Simulation summary

- TiTaO₄ (space group P2₁/c), V_O⁰ (next to 1 Ta and 2 Ti), cell size N_atoms = 36: GGA-PBEsol average DOS within approximately ±0.4 eV of the Fermi level 0.432 states/eV per atom, spin polarization near the Fermi level 17.49 %, cell spin magnetic moment 1.614 μ_B, largest local magnetic moment (spin contribution) 0.399 μ_B
- YVO₄ (space group I4₁/amd), Pd_Y, 1 out of 8: r²SCAN calculated widest gap in the density of states around EF 1.312 eV, calculated ε(lowest unoccupied) − ε(highest occupied) 1.312 eV [experiment: undoped YVO4 (zircon, I41/amd): band gap = 3.8 eV (single crystal, optical absorption and reflectance)]
- CsClF6 (space group R-3m), (11-20) surface, 11.4 Å film: GGA-PBEsol electron affinity (EA) 4.75 eV
- Zn₂NBr (space group Pna2₁), C_N, 1 out of 8: LDA cell spin magnetic moment 1 μ_B, largest local magnetic moment (spin contribution) 0.607 μ_B
- Fe₃PtNi₄ (space group Pmmm), V_Ni⁰, cell size N_atoms = 32: GGA-PBEsol average DOS within approximately ±0.4 eV of the Fermi level 0.961 states/eV per atom, spin polarization near the Fermi level -46.18 %, cell spin magnetic moment 43.77 μ_B, largest local magnetic moment (spin contribution) 2.928 μ_B
- stannite Cu₂CdGeSe₄ (space group I4̄2m), N_Se, 1 out of 16: PBEsol+D3(BJ) (remark: doubtful: it includes the strain energy of another functional's geometry) substitution energy E_sub 1.18 eV
- Au₂ZnGa₂(0001) surface (space group P3̄m1), 5.3 Å thick film: GGA-PBEsol surface energy 0.63 J/m²
- 3R-CuAlO₂, Ru_Al, 1 out of 7: B1WC calculated widest gap in the density of states around EF 1.810 eV, calculated ε(lowest unoccupied) − ε(highest occupied) 1.810 eV, cell spin magnetic moment 1 μ_B, largest local magnetic moment (spin contribution) 0.841 μ_B